We ran r2SCAN+D4 on tetragonal Li7O2I3 in I4/mmm, no. 139 and found that its static relative permittivity is 10.9.
We ran r2SCAN meta-GGA on TiSiO4 in I41/a and found that its static relative permittivity is 21.2. In experiments on Ti0.5Si0.5O2 (alloy), the static permittivity is 23 (sol-gel film calcined at 600 C, 0.5 kHz to 13 MHz, approximate).
When Ca5B3O9F in Cm (-0.75% uniaxial strain along [010]) is calculated with r2SCAN meta-GGA, the static relative permittivity is 10.4.
We ran DFT (PBEsol) on c-Hf3N4 (+1.5% [110] uniaxial strain) (remark: doubtful) and found that its static relative permittivity is 37.8. In experiments on Hf3N4 (amorphous), the static permittivity is 30 (film, grown by atomic layer deposition).
When rhombohedral Cs2K2ZnBiP in R3m, no. 160 is calculated with DFT (PBEsol) (remark: doubtful), the static relative permittivity is 10.1.
When LiGaSeS in I212121 (+0.75% biaxial strain in the (001) plane) is calculated with DFT (PBEsol), the static relative permittivity is 8.4.
When rhombohedral LaAsO3 in R3m, no. 160 is calculated with r2SCAN+D3(BJ)-ATM, the static relative permittivity is 8.2.
We ran DFT (PBEsol) on tetragonal NaPtPS4 in I4/mcm, no. 140 (P = 0.5 GPa) and found that its static relative permittivity is 8.1.
When rhombohedral CaGeTe2 in R-3m, no. 166 (P = 1 GPa) is calculated with DFT (PBEsol), the static relative permittivity is 37.1.
We ran DFT (PBEsol) on monoclinic MgZrSiO5 in Cc, no. 9 and found that its static relative permittivity is 13.0.
We ran r2SCAN meta-GGA on monoclinic ordered Sc0.25In0.5Ga0.25N in C2/m, no. 12 and found that its static relative permittivity is 65.5.
We ran r2SCAN meta-GGA on antifluorite Li2O (+4.5% [001] uniaxial strain, lateral dimensions fixed) and found that its static relative permittivity is 7.7. In experiments on Li2O (Fm-3m), the static permittivity is 8.06 (by infrared reflectivity, on a single crystal).
We ran r2SCAN+D3(BJ) on NaScBi2O6 in R3 (remark: doubtful) and found that its static relative permittivity is 21.3.
When monoclinic Mg6TeS5 in Pm, no. 6 is calculated with r2SCAN meta-GGA, the static relative permittivity is 6.7.
When monoclinic ordered AgAlS1.5Te0.5 in C2, no. 5 is calculated with r2SCAN meta-GGA, the static relative permittivity is 8.4.
We ran DFT (PBEsol) on trigonal ordered Ga0.625Al0.375P in P3m1, no. 156 and found that its static relative permittivity is 11.7.